Calculated properties

HSE06 run on MgZrIrAl (#216) finished: calculated band-gap energy = 1.5 eV
HSE06 run on Fe₇Al₂ (#164), (0001)-plane biaxial strain: +3.6%, cell clamped out of plane finished: calculated band-gap energy = 0.0 eV
AM05 run on ordered Sn₀.₅Si₀.₅Pb₃ (#156) finished: calculated band-gap energy = 0.0 eV
GW (G0W0@PBE) run on ordered Mg₀.₂₅Zn₀.₇₅Te (#215), -1.5% isotropic strain within the (110) plane finished: calculated band-gap energy = 2.2 eV [experiment: unstrained Mg0.25Zn0.75Te (alloy, F-43m): band gap = 2.4 eV (UV-vis-NIR transmittance)]
BEEF-vdW run on ordered SnSe₀.₇₅S₀.₂₅ (#8) finished: calculated band-gap energy = 1.3 eV [experiment: SnSe0.75S0.25 (alloy, Pnma): band gap = 0.94 eV (300 K)]
HSE06 run on CaCuIn₂ (#63), under an applied pressure of 2 GPa finished: calculated band-gap energy = 0.0 eV
DD-PBE0 run on Ca₃ZnO₄ (#139) finished: calculated band-gap energy = 5.0 eV
DD-r²SCANH run on Hf5GeN8 (R-3m) finished: calculated band-gap energy = 1.9 eV